Al1 As6 In5 in P31m, (10-10) slab, film 12.7 angstroms in thickness by N12-SX => ionisation energy 5.21 eV
Al4 Pt2 Ru1 in R-3m by PET-MAD-S 1.6 (machine-learned potential) => E_form -1.01 eV/atom
SnGeTe3 in P-31m by r²SCAN+rVV10 => calculated band gap 0.00 eV
Ag1 Ni1 O2 in C2/c by DFT-HSE06 => largest local magnetic moment (spin contribution) 0.952 μB; vs measured: Ag1 Ni1 O2 (2H delafossite, charge-ordered tripled cell, P6322): ordered moment = 1.552 μB (for Ni, 4 K, neutron powder diffraction)
Al2 Au1 Ga1 La1 in Imm2, (100) slab, film 8.6 angstroms in thickness by WC => density of electronic states g(E) within roughly 0.2 eV on either side of the Fermi level 0.612 states/eV per atom
Pt5 Ta1 in Cmmm, (100) slab, film 9.8 angstroms in thickness by EV93 => density of electronic states g(E) within roughly 0.2 eV on either side of the Fermi level 0.776 states/eV per atom
Ag1 In1 Se1 Te1 in R3m, As on the Te site, 1/7 substitution by DFT-PBEsol => ΔE_sub 0.63 eV
D019 Ti3In in P6_3/mmc, Pt on the In site, 1/6 substitution by r²SCAN+rVV10 => density of electronic states g(E) within roughly 0.4 eV on either side of the Fermi level 1.197 states/eV per atom